[DFT-LDA] trigonal Ga₂AlSb₃ [P3m1]: shear modulus (Hill average) = 32.07 GPa, Young's modulus (Hill average) = 80.80 GPa, elastic constant C11 = 104.6 GPa, elastic constant C12 = 34.92 GPa, elastic constant C13 = 28.67 GPa
[SevenNet-l3i5+D3(BJ) (machine-learned potential)] orthorhombic GeHfO₄ [Cmmm]: shear modulus (Hill average) = 109.7 GPa, Young's modulus (Hill average) = 282.0 GPa, Poisson's ratio (Hill average) = 0.286, longitudinal speed of sound in a polycrystal = 6.812 km/s, transverse speed of sound in a polycrystal = 3.731 km/s, elastic Debye temperature = 555.7 K
[PBE+D3(BJ)] c-BP: shear modulus (Hill average) = 169.2 GPa, Young's modulus (Hill average) = 381.3 GPa, elastic constant C11 = 352.3 GPa, elastic constant C12 = 79.33 GPa, elastic constant C44 = 195.4 GPa [expt.: shear modulus 136 GPa, Young's modulus 324 GPa, C11 315 GPa (293 K), C12 100 GPa (zincblende, 298 K, Brillouin scattering), C44 190 GPa (single crystal, picosecond interferometry at room temperature)]
[MACE-MPA-0 (machine-learned potential)] trigonal ordered Ge₀.₈₇₅Sn₀.₁₂₅ [P3m1]: shear modulus (Hill average) = 34.89 GPa, Young's modulus (Hill average) = 89.22 GPa, elastic constant C11 = 114.7 GPa, elastic constant C12 = 45.84 GPa, elastic constant C13 = 37.07 GPa, elastic constant C33 = 135.7 GPa
[SevenNet-0+D3(BJ) (machine-learned potential)] orthorhombic ordered BeSn₀.₅Si₀.₅N₂ [Ama2]: shear modulus (Hill average) = 108.9 GPa, Young's modulus (Hill average) = 274.9 GPa, highest zone-centre vibration of the computed cell = 787.4 cm⁻¹, energy relative to the I-4 order = 61.77 meV/atom
[PET-MAD-S 1.6 (machine-learned potential)] RbPb2I5 [I4/mcm]: shear modulus (Hill average) = 7.76 GPa, Young's modulus (Hill average) = 19.50 GPa, elastic constant C11 = 24.63 GPa, elastic constant C12 = 16.88 GPa, elastic constant C13 = 6.32 GPa, elastic constant C33 = 17.52 GPa
[PET-OMat-S+D3(BJ) (machine-learned potential)] pyrite-type MgTe₂ [Pa-3]: shear modulus (Hill average) = 25.82 GPa, Young's modulus (Hill average) = 64.97 GPa, elastic constant C11 = 76.07 GPa, elastic constant C12 = 29.09 GPa, elastic constant C44 = 27.51 GPa, Poisson's ratio (Hill average) = 0.258
[DFT (PBEsol)] rhombohedral Li₇TaO₆ [R3]: shear modulus (Hill average) = 60.32 GPa, Young's modulus (Hill average) = 150.4 GPa, elastic constant C11 = 164.2 GPa, elastic constant C12 = 61.46 GPa, elastic constant C13 = 64.66 GPa
[MACE-MPA-0+D3(BJ) (machine-learned potential)] hexagonal K₂Hg₂BiSb [P-6m2] (remark: doubtful: it relaxed to a cell whose proportions differ from the given one's by over 8%): shear modulus (Hill average) = 12.36 GPa, Young's modulus (Hill average) = 31.79 GPa, elastic constant C11 = 54.11 GPa, elastic constant C12 = 28.79 GPa, elastic constant C13 = 15.23 GPa, elastic constant C33 = 23.63 GPa
[MACE-MPA-0 (machine-learned potential)] Ga2Al3P2As3 [R3m]: shear modulus (Hill average) = 38.26 GPa, Young's modulus (Hill average) = 99.34 GPa, elastic constant C11 = 142.0 GPa, elastic constant C12 = 58.61 GPa, elastic constant C13 = 46.44 GPa, elastic constant C33 = 151.0 GPa
[PET-OMat-S (machine-learned potential)] cristobalite-type BAsO₄ [I-4]: shear modulus (Hill average) = 43.42 GPa, Young's modulus (Hill average) = 102.1 GPa, elastic constant C11 = 113.6 GPa, elastic constant C12 = -11.00 GPa, elastic constant C13 = 44.04 GPa, elastic constant C33 = 108.8 GPa
[rigid-ion Morse (force field)] tetragonal ordered Ba₀.₅Ca₀.₅TiO₃ [P4mm] (remark: doubtful): shear modulus (Hill average) = 90.98 GPa, Young's modulus (Hill average) = 231.2 GPa, elastic constant C11 = 247.6 GPa, elastic constant C12 = 137.1 GPa, elastic constant C13 = 125.2 GPa, elastic constant C33 = 243.5 GPa
[SevenNet-l3i5 (machine-learned potential)] trigonal SrTiI₂ [P-3m1]: shear modulus (Hill average) = 10.17 GPa, Young's modulus (Hill average) = 26.97 GPa, elastic constant C11 = 29.72 GPa, elastic constant C12 = 17.55 GPa, elastic constant C13 = 26.40 GPa, elastic constant C33 = 54.41 GPa
[PET-OMAD-S (machine-learned potential)] cubic Au₃As [Pm-3m]: shear modulus (Hill average) = 6.26 GPa, Young's modulus (Hill average) = 18.50 GPa, elastic constant C11 = 133.3 GPa, elastic constant C12 = 126.8 GPa, elastic constant C44 = 9.65 GPa, Poisson's ratio (Hill average) = 0.476
[MACE-MPA-0 (machine-learned potential)] tetragonal BaSr₂Ru₃O₉ [P4/mmm]: shear modulus (Hill average) = 58.67 GPa, Young's modulus (Hill average) = 157.5 GPa, elastic constant C11 = 229.9 GPa, elastic constant C12 = 135.9 GPa, elastic constant C13 = 133.6 GPa, elastic constant C33 = 234.0 GPa
[MACE-MPA-0 (machine-learned potential)] Pt4S5Se3 [Cm]: shear modulus (Hill average) = 22.68 GPa, Young's modulus (Hill average) = 59.92 GPa, Poisson's ratio (Hill average) = 0.321, longitudinal speed of sound in a polycrystal = 3.409 km/s, transverse speed of sound in a polycrystal = 1.750 km/s, elastic Debye temperature = 208.2 K
[PET-OMat-S (machine-learned potential)] trigonal RuCoNiSi₆ [P3m1]: shear modulus (Hill average) = 39.58 GPa, Young's modulus (Hill average) = 109.2 GPa, elastic constant C11 = 194.6 GPa, elastic constant C12 = 118.1 GPa, elastic constant C13 = 130.2 GPa, elastic constant C33 = 222.1 GPa
[SevenNet-l3i5 (machine-learned potential)] orthorhombic RuCo₂Ni₃Si₃ [Amm2] (remark: doubtful: it relaxed to a cell whose proportions differ from the given one's by over 8%): shear modulus (Hill average) = 64.90 GPa, Young's modulus (Hill average) = 176.7 GPa
[PBE+D3(BJ)] beta-In2Se3 [R-3m]: shear modulus (Hill average) = 21.18 GPa, Young's modulus (Hill average) = 53.91 GPa, elastic constant C11 = 97.13 GPa, elastic constant C12 = 35.46 GPa, elastic constant C13 = 21.92 GPa, elastic constant C33 = 41.21 GPa
[EAM (force field)] tetragonal Fe₂Co₃Pt₃ [P4mm]: shear modulus (Hill average) = 53.92 GPa, Young's modulus (Hill average) = 148.1 GPa, elastic constant C11 = 288.8 GPa, elastic constant C12 = 167.7 GPa, elastic constant C13 = 185.7 GPa, elastic constant C33 = 184.8 GPa
[PET-OMat-S (machine-learned potential)] trigonal In₆N₅P [P3m1]: shear modulus (Hill average) = 42.22 GPa, Young's modulus (Hill average) = 111.4 GPa, elastic constant C11 = 160.2 GPa, elastic constant C12 = 76.63 GPa, elastic constant C13 = 66.46 GPa, elastic constant C33 = 183.4 GPa
[AM05] delta-NbN: shear modulus (Hill average) = 136.6 GPa, Young's modulus (Hill average) = 361.1 GPa, elastic constant C11 = 719.9 GPa, elastic constant C12 = 146.1 GPa, elastic constant C44 = 78.88 GPa, Poisson's ratio (Hill average) = 0.322 [expt.: shear modulus 165 GPa (Voigt average of elastic constants measured by neutron scattering), Young's modulus 400 GPa (sound velocity), C11 608 GPa (295 K, neutron scattering), C12 134 GPa (295 K, neutron scattering), C44 117 GPa (295 K, neutron scattering), Poisson's ratio 0.26 (sound velocity)]
[DFT (PBEsol)] rhombohedral BaPbH₆ [R-3m]: shear modulus (Hill average) = 11.99 GPa, Young's modulus (Hill average) = 32.22 GPa, elastic constant C11 = 66.90 GPa, elastic constant C12 = 16.55 GPa, elastic constant C13 = 6.94 GPa, elastic constant C33 = 120.4 GPa
[MACE-MPA-0 (machine-learned potential)] triclinic TiSi₂GeO₈ [P-1]: shear modulus (Hill average) = 157.2 GPa, Young's modulus (Hill average) = 387.2 GPa, Poisson's ratio (Hill average) = 0.232, longitudinal speed of sound in a polycrystal = 9.820 km/s, transverse speed of sound in a polycrystal = 5.803 km/s, elastic Debye temperature = 919.1 K
[MACE-MPA-0 (machine-learned potential)] monoclinic PbSc₂ZrO₆ [P2₁/c]: shear modulus (Hill average) = 36.12 GPa, Young's modulus (Hill average) = 94.61 GPa
[DFT (PBE)] In2AsSb [P3m1]: shear modulus (Hill average) = 20.58 GPa, Young's modulus (Hill average) = 52.94 GPa, elastic constant C11 = 70.16 GPa, elastic constant C12 = 30.53 GPa, elastic constant C13 = 21.39 GPa, elastic constant C33 = 84.66 GPa
[PET-MAD-S 1.6 (machine-learned potential)] hexagonal ordered Si₀.₅Ge₀.₅ [P6₃mc], initialized in the P63mc phase: shear modulus (Hill average) = 49.69 GPa, Young's modulus (Hill average) = 122.9 GPa, elastic constant C11 = 148.9 GPa, elastic constant C12 = 50.61 GPa, elastic constant C13 = 31.15 GPa, elastic constant C33 = 177.2 GPa
[SevenNet-0 (machine-learned potential)] InAlSn4O2 [P-6m2]: shear modulus (Hill average) = 4.93 GPa, Young's modulus (Hill average) = 14.08 GPa, elastic constant C11 = 51.05 GPa, elastic constant C12 = 35.36 GPa, elastic constant C13 = 23.64 GPa, elastic constant C33 = 35.61 GPa
[GFN1-xTB (tight binding)] cubic GaP [Pa-3]: shear modulus (Hill average) = 40.29 GPa, Young's modulus (Hill average) = 99.85 GPa, elastic constant C11 = 121.1 GPa, elastic constant C12 = 35.18 GPa, elastic constant C44 = 38.60 GPa [expt.: GaP (F-43m): shear modulus 56.5 GPa, Young's modulus 140 GPa]
[DFT (PBEsol)] Sc3InN4 [P4/mmm]: shear modulus (Hill average) = 139.2 GPa, Young's modulus (Hill average) = 339.9 GPa, elastic constant C11 = 410.2 GPa, elastic constant C12 = 88.49 GPa, elastic constant C13 = 118.8 GPa
[GFN1-xTB (tight binding)] tetragonal In₄NPAs₂ [I-4]: shear modulus (Hill average) = 18.01 GPa, Young's modulus (Hill average) = 49.13 GPa, elastic constant C11 = 79.96 GPa, elastic constant C12 = 51.94 GPa, elastic constant C13 = 51.21 GPa, elastic constant C33 = 74.60 GPa
[MACE-MPA-0 (machine-learned potential)] rhombohedral Hf₃Ge₃N₈ [R-3m]: shear modulus (Hill average) = 111.1 GPa, Young's modulus (Hill average) = 283.4 GPa, elastic constant C11 = 391.2 GPa, elastic constant C12 = 127.3 GPa, elastic constant C13 = 114.7 GPa, elastic constant C33 = 399.5 GPa